First-principles data

In$_4$GaAlP$_6$ (Pm, no. 6), +1.5% uniaxial strain along [100]
functional: HSE06@PBE
calculated band gap: 1.4 eV

rhombohedral BaTiO$_3$ (R3m, no. 160), at 12 GPa
functional: HSE03
calculated band gap: 3.2 eV
experiment: BaTiO3 (tetragonal, P4mm) at ambient pressure: band gap = 3.2 eV

Al2PSb (R3m), at 2 GPa
functional: DFT-PBEsol
calculated band gap: 0.3 eV

Ba$_3$Al$_3$SiGe$_2$ (R32, no. 155), +1.5% biaxial strain in the (0001) plane
functional: DFT-PBE
calculated band gap: 0.0 eV

Ga4TeSe2S (P3m1), P3m1 order with 12% unlike pairs
functional: HSE06@PBE
calculated band gap: 1.0 eV

Mg3SSeTe (Imm2, orthorhombic)
functional: LAK
calculated band gap: 2.9 eV

BaMgSe$_2$ (R$\bar{3}$m, no. 166), at 4 GPa
functional: DFT (LDA)
calculated band gap: 1.5 eV

NaInSe2 (R-3m)
functional: HSE06@PBE
calculated band gap: 1.8 eV

cuprite (Cu$_2$O)
functional: DFT-HSE06
calculated band gap: 1.9 eV
experiment: band gap = 2.17 eV (cuprite)

Pb$_2$ZrSnO$_6$ (Pmm2, no. 25), +1.5% uniaxial strain along [100]
functional: HSE06@PBE
remark: doubtful: the k-points may have missed a band edge, or a crossing of bands
calculated band gap: 3.9 eV

anatase HfO$_2$
functional: GW (G0W0 from PBE)
calculated band gap: 6.3 eV
experiment: HfO2 (monoclinic, P21/c): band gap = 5.8 eV

CsKClI (R3m, no. 160)
functional: HSE06@PBE
calculated band gap: 4.7 eV

LaYS$_3$ (P3m1, no. 156)
functional: DFT-HSE06
calculated band gap: 3.0 eV
experiment: LaYS3 (P21/m): band gap = 2.0 eV (at an unstated temperature)

3C-SiC (F$\bar{4}$3m, no. 216), at 2 GPa
functional: GW (G0W0 from PBEsol)
calculated band gap: 2.2 eV
experiment: SiC (β (cubic, 3C), F-43m) at ambient pressure: band gap = 2.3 eV

Au7Ag3Sn2Bi3 (P3m1)
functional: DFT-PBEsol
calculated band gap: 0.0 eV

CrTiCN (Pmmm, no. 47), +2.4% biaxial strain in the (001) plane, other dimensions held
functional: DFT-PBE
calculated band gap: 0.0 eV